r²SCAN run on manganese telluride Mn5Te8 (P-3m1, No. 164) finished: largest atomic moment = 4.12 μB, magnetisation = 0.64 T, size of the spin polarisation at Fermi level = 91 %, lead of parallel spins over the best other order = 35 meV per magnetic atom
r2SCAN+U run on sodium nickel cobalt fluoride NaNiCoF6 (Cm, No. 8) finished: largest atomic moment = 3.13 μB, magnetisation = 0.21 T, lead of parallel spins over the best other order = -103 meV per magnetic atom
r²SCAN run on Y2Co9Ni6Cu2 intermetallic (P63/mmc, No. 194) finished: largest atomic moment = 1.88 μB, magnetisation = 0.87 T, size of the spin polarisation at Fermi level = 44 %, lead of parallel spins over the best other order = 70 meV per magnetic atom
r2SCAN+rVV10 run on silver titanium vanadium selenide AgTi2VSe6 (P312, No. 149) (remark: the magnetic order is undecided) finished: largest atomic moment = 1.75 μB, magnetisation = 0.00 T, size of the spin polarisation at Fermi level = 0.0 %, lead of parallel spins over the best other order = -2 meV per magnetic atom
r²SCAN run on nickel cobalt telluride Ni2CoTe2 (C2, No. 5) finished: largest atomic moment = 1.54 μB, magnetisation = 0.00 T, size of the spin polarisation at Fermi level = 0.0 %, lead of parallel spins over the best other order = -69 meV per magnetic atom
r²SCAN run on Eu2O2(SO4) (europium oxysulfate) (I-42m, No. 121) finished: largest atomic moment = 5.98 μB, magnetisation = 1.16 T, lead of parallel spins over the best other order = 1 meV per magnetic atom
GGA-PBE run on lithium thallium chromium sulfide LiTlCr2S4 (Imma, No. 74) finished: largest atomic moment = 2.94 μB, magnetisation = 0.47 T, size of the spin polarisation at Fermi level = 73 %, lead of parallel spins over the best other order = 25 meV per magnetic atom
r2SCAN+U run on rubidium yttrium titanium chloride Rb2YTiCl6 (P-3m1, No. 164) finished: largest atomic moment = 1.94 μB, magnetisation = 0.00 T, lead of parallel spins over the best other order = -61 meV per magnetic atom
r²SCAN run on V3Fe2SiC3 (P4/mmm, No. 123) finished: largest atomic moment = 1.63 μB, magnetisation = 0.00 T, size of the spin polarisation at Fermi level = 0.0 %, lead of parallel spins over the best other order = -48.4 meV per magnetic atom
r²SCAN run on lithium zinc iron oxide Li4ZnFe3O8 (R-3m, No. 166) finished: largest atomic moment = 3.86 μB, magnetisation = 0.32 T, size of the spin polarisation at Fermi level = 97 %, lead of parallel spins over the best other order = -16 meV per magnetic atom
r2SCAN+U run on MnAsO4 (Cmmm) finished: largest atomic moment = 3.27 μB, magnetisation = 0.00 T, lead of parallel spins over the best other order = -61 meV per magnetic atom
r²SCAN run on chromium iron rhodium germanide CrFeRhGe (F-43m, No. 216) finished: largest atomic moment = 2.72 μB, magnetisation = 0.00 T, size of the spin polarisation at Fermi level = 0.0 %, lead of parallel spins over the best other order = -158 meV per magnetic atom; vs measured: CrFeRhGe (alloy, Fm-3m): saturation moment per atom = 0.725 μB (3 K, saturation magnetisation from M-H curve)
r²SCAN run on Mn6PtGa intermetallic (P4/mmm, No. 123) finished: largest atomic moment = 3.78 μB, magnetisation = 0.06 T, size of the spin polarisation at Fermi level = 5 %, lead of parallel spins over the best other order = -128 meV per magnetic atom
r2SCAN+U run on Sr2MnSbO6 (I4/m, No. 87) finished: largest atomic moment = 3.34 μB, magnetisation = 0.37 T, lead of parallel spins over the best other order = 8 meV per magnetic atom
r2SCAN+U+rVV10 run on V2O3 (C2/c) finished: largest atomic moment = 1.45 μB, magnetisation = 0.00 T; vs measured: ordered moment = 1.2 μB (monoclinic, for V, antiferromagnetic phase)
r2SCAN+U+rVV10 run on YNiO3 (R-3) finished: largest atomic moment = 1.46 μB, magnetisation = 0.22 T, lead of parallel spins over the best other order = 28 meV per magnetic atom; vs measured: YNiO3 (monoclinic distorted perovskite, insulating state, P21/c): ordered moment = 0.7 μB (powder, for Ni)